Computed values

At the r2SCAN+rVV10 level, O$_{4}$SeTi in P2$_{1}$/c shows a calculated minimum direct band gap of 3.15 eV.
According to hybrid DFT (HSE06), KP$_{3}$ in P1 has a calculated minimum direct band gap of 2.57 eV, a density ρ of 1.83 g cm⁻³ and a decomposition energy (negative if stable) of 25 meV per atom.
According to hybrid DFT (HSE06), Al$_{2}$As$_{2}$MgSe in Pmn2$_{1}$ has a calculated minimum direct band gap of 2.24 eV and a calculated E$_{g}$^SOC of 2.15 eV.
At the hybrid DFT (HSE06) level, CsGe2I5 in C2/m shows a calculated minimum direct band gap of 1.55 eV and a calculated E$_{g}$^SOC of 1.44 eV.
According to hybrid DFT (HSE06), MnO$_{3}$Ra in P6$_{3}$/mmc has a calculated minimum direct band gap of 4.00 eV.
According to hybrid DFT (HSE06), K2NiF4-type Ba$_{2}$O$_{4}$Sn has a calculated minimum direct band gap of 4.81 eV, a density ρ of 6.64 g cm⁻³ and a decomposition energy (negative if stable) of -31 meV per atom. In the lab, Ba2O4Sn (I4/mmm) shows a density of 6.4 g/cm³ (nanostructure, experimental, nanocrystalline powder, hydrostatic in toluene).
According to DFT (PBEsol), CuNb$_{3}$O$_{8}$ in P1 has a calculated minimum direct band gap of 0.74 eV. When CuNb3O8 (P21/c) is measured, the smallest direct gap is 1.45 eV (powder, optical absorption edge).
At the hybrid DFT (HSE06) level, 2H-Te$_{2}$W shows a calculated minimum direct band gap of 1.36 eV and a calculated E$_{g}$^SOC of 0.97 eV. When Te2W (1T') is measured, the band gap is 0.06 eV (monolayer, film, epitaxial, approximate, spin-orbit gap, STS and ARPES).
At the DFT (r2SCAN) level, BiO$_{4}$V in Cm shows a calculated minimum direct band gap of 3.26 eV.
At the r2SCAN+U level, CrFe$_{4}$Na$_{2}$O$_{16}$V$_{5}$ in C222$_{1}$ shows a calculated minimum direct band gap of 0.96 eV.
At the hybrid DFT (HSE06) level, Ag$_{2}$AuGe$_{5}$P$_{6}$ in I-42m shows a calculated minimum direct band gap of 0.95 eV.
At the hybrid DFT (HSE06) level, PbFCl-type ClNdO (remark: 4f levels left out) shows a calculated minimum direct band gap of 6.00 eV. When ClNdO (P4/nmm) is measured, the band gap is 4.57 eV (nanostructure).